Calculated properties

With DFT-PBEsol, we obtain for 6H-SiC (P63mc) (+2% biaxial strain in the (11-20) plane) (remark: without LO-TO splitting) a top optical phonon of 891 cm⁻¹. Experiment gives unstrained SiC (3-layer polytype, F-43m) a highest zone-centre phonon of 795 cm⁻¹ (Raman). With optB88-vdW, we obtain for Sr2CuO2I (R-3m) (remark: doubtful) a hole mass (harmonic mean over directions) of 8.117 m_e.